1. diniobium pentoxide (space group I4/mmm, #139): DFT-PBE calculated direct band gap 1.051 eV [measured: Nb2O5 (orthorhombic T-phase, Pbam): band gap 3.42 eV (powder, UV-vis spectroscopy)]
2. bcc elemental antimony: PBE+D3(BJ) relative energy E$_{rel}$ (reference: R$\bar{3}$m structure) 163.1 meV per atom
3. Ba$_3$TaPb$_2$O$_9$ (space group P4/mmm, #123): SevenNet-l3i5 (machine-learned potential) (remark: without LO-TO splitting) highest-frequency Γ mode without LO–TO splitting 690 1/cm
4. PbSnO2 (space group P4mm), -2% uniaxial strain along [001]: PBE+D3 directionally averaged hole effective mass (harmonic mean) 2.055 m0, strain energy per atom 0.587 meV per atom, σ (uniaxial, tension positive) -0.513 GPa
5. Ge$_2$SeTe, freestanding sheet, +0.5% biaxial strain in its plane: HSE06@PBE ionisation energy 4.41 eV
6. TiVSi$_4$ (space group Amm2, #38), +3.6% biaxial strain in the (001) plane: DFT-PBEsol DOS within ~0.2 eV of E$_F$ 0.538 states/eV per atom, strain energy per atom 34.82 meV per atom, average in-plane normal stress (+ tensile, − compressive) 11.20 GPa
7. Ge$_5$Si$_{11}$ (space group Pm, #6), -1% biaxial strain in the (001) plane: DFT-PBE electron effective mass m* 0.27 m0
8. MgCuW$_2$O$_8$ (space group P2, #3): CHGNet 0.3.0 (machine-learned potential) lowest zone-center optical phonon frequency (negative if imaginary) 68.32 1/cm
9. Hg$_2$SSe (space group P3m1, #156), -1.2% biaxial strain in the (0001) plane: PBEsol+D3(BJ) atomic volume 26.4 Å3/atom
10. Cu3Au-type AuAg$_3$, on the lattice of MgAg3: CHGNet 0.3.0 (machine-learned potential) Hill shear modulus 16.84 GPa, E$_{VRH}$ 47.16 GPa, elastic stiffness constant C$_{11}$ 93.75 GPa, elastic stiffness constant C$_{12}$ 71.41 GPa, elastic stiffness constant C$_{44}$ 22.18 GPa, Poisson's ratio (Voigt–Reuss–Hill average) 0.400
11. Cs2AgSbCl6 (space group P4/mmm), P4/mmm order with 33% unlike pairs: DFT-PBEsol volumetric mass density 3.889 g cm⁻³, ⟨d$_{NN}$⟩ 2.788 Å
12. In$_3$Al$_2$GaSe$_4$Te$_2$, freestanding sheet: PBE0@PBE calculated direct band gap 2.991 eV
13. CeMg2Si2-type BaPd$_2$As$_2$: PW91 DOS within ~0.2 eV of E$_F$ 0.399 states/eV per atom
14. zinc metasilicate (space group Ibam, #72): DFT-PBE (remark: doubtful: it includes the strain energy of another functional's geometry) formation enthalpy -2.21 eV per atom [measured: ZnSiO3 (phase not stated): formation enthalpy -1262 kJ/mol, or -2.616 eV/atom]
15. PbTiS$_3$ (space group Amm2, #38): DFT-PBE electron effective mass m* 0.66 m0
16. Hf$_2$Nb$_2$CrN$_5$ (space group I4/mmm, #139), +2.4% biaxial strain in the (001) plane: DFT-PBEsol magnetic moment per atom 0.20 Bohr magnetons per atom
17. Zr3HfO8 (space group P4/mmm): DFT (r2SCAN) (remark: doubtful) directionally averaged hole effective mass (harmonic mean) 0.718 m0
18. PbSnBr$_6$ (space group R3, #146): PBE+D3 elastic stiffness constant C$_{13}$ 7.93 GPa, elastic stiffness constant C$_{33}$ 21.23 GPa, elastic stiffness constant C$_{44}$ 7.34 GPa, Poisson's ratio (Voigt–Reuss–Hill average) 0.313
19. PtLiSi (space group F$\bar{4}$3m, #216), +2% biaxial strain in the (001) plane: MACE-MPA-0 (machine-learned potential) strain energy per atom 3.155 meV per atom, average in-plane normal stress (+ tensile, − compressive) 1.660 GPa
20. TiZrO$_4$ (space group I$\bar{4}$m2, #119): GW (G₀W₀@PBE) calculated direct band gap 4.059 eV [measured: TiZrO4 (alloy, Pbcn): band gap 3.65 eV (diffuse reflectance at room temperature)]
21. Sc4AlGaN6 (space group C2/m), +2.4% biaxial strain in the (001) plane: DFT-PBE atomic volume 11.2 Å3/atom
22. RbScNiN$_2$ (space group P$\bar{4}$m2, #115): DFT-PBEsol DOS within ~0.2 eV of E$_F$ 0.195 states/eV per atom
23. IrPdGe (space group P-62m): SevenNet-l3i5 (machine-learned potential) elastic stiffness constant C$_{44}$ 36.44 GPa
24. PdAuSn$_8$ (space group C222, #21): DFT (r2SCAN) atomic volume 24.7 Å3/atom